Computed values

Sc₄Mn₂Fe₂Si₃Ge (Pm), (4,4) superlattice; r2SCAN; calculated band gap: 0.00 eV
NpGa₂ (P6/mmm); PBEsol+SOC; calculated band gap: 0.00 eV
TiPt₂Se₃S₃ (R3̄), (2,2) superlattice; HSE06+D3; calculated band gap: 1.58 eV
InCu (P6₃/mmc); LDA; calculated band gap: 0.00 eV
SrCaO₂ (R3̄m), (2,2) superlattice; evGW0@PBEsol; calculated band gap: 5.60 eV
RbInAsH (P6₃mc); PBE0; calculated band gap: 2.05 eV
Cd2HfAlPd4 (P4/mmm), 1 + 1 superlattice; rSCAN; calculated band gap: 0.00 eV
Hf₈VMo (P2₁/m), (2,2) superlattice; HSE06; calculated band gap: 0.00 eV
NaCuMnTe₂ (P3m1); HSE06; calculated band gap: 1.69 eV
NiAs-type MgTe (P6₃/mmc); LDA; calculated band gap: 0.76 eV; vs measured: MgTe (F-43m): band gap = 3.6 eV
YSe₂ (Immm); revTPSS; calculated band gap: 0.00 eV
MnFe3PdNi (Pm); PBEsol (remark: doubtful); calculated band gap: 0.00 eV
PbZnSeTe, freestanding sheet, 2L, θ = 180°, Se atop Zn; r2SCAN+D3(BJ); calculated band gap: 1.27 eV
anti-Ruddlesden–Popper Ca4As2O (I4/mmm); HSE06; calculated band gap: 1.96 eV
In₂AsP (P4/nmm), (2,2) superlattice; HSE06; calculated band gap: 0.00 eV
IrPb₂ (Fm3̄m); AM05; calculated band gap: 0.00 eV
ZrTiMo₂Mg₂C₂ (P3m1), (2,2) superlattice; HSE06; calculated band gap: 0.00 eV
wurtzite ZnS; r2SCAN+rVV10; calculated band gap: 2.78 eV; vs measured: band gap = 3.91 eV (2H, 2 K, gap at Gamma)
Sc₂TaNbN₄ (R3m), (1,1) superlattice; HSEsol+SOC; calculated band gap: 0.39 eV
InSnBi (P3m1); HSE06; calculated band gap: 0.00 eV
BaNi₃ (R3̄m); MS-PBEl; calculated band gap: 0.00 eV
Co₄NiPt (Pmn2₁), (2,2) superlattice; PBEsol+DMFT; calculated band gap: 0.00 eV
SrPb₂ (P3̄m1); vdW-DF2; calculated band gap: 0.00 eV
BeGa₂Te₄ (I4̄); LDA; calculated band gap: 0.91 eV
HfZrO₄ (Pm), (1,1) superlattice; RS-DDH+SOC; calculated band gap: 5.66 eV
KNaNb₂O₆ (Pmma), (2,2) superlattice; GW (G0W0 from HSE06) (remark: doubtful: differences from other cells or methods may come from unequal k-meshes, smearings or other settings); calculated band gap: 3.09 eV
BaCaSi4 (P6/mmm), 1 + 1 superlattice; optPBE-vdW; calculated band gap: 0.00 eV
Zn₂SeS (P4̄m2), (4,4) superlattice; DD-PBE0; calculated band gap: 2.65 eV
Ti2GaO (P63/mmc); HSE06; calculated band gap: 0.00 eV
BaSrMgZnSi₂ (Pmm2), (1,1) superlattice; HSE06; calculated band gap: 0.00 eV
Co2V2Se3S3 (Pm), 1 + 1 superlattice; LAK; calculated band gap: 0.00 eV
Ta5VPd2 (P-4m2); PBEsol+DMFT; calculated band gap: 0.00 eV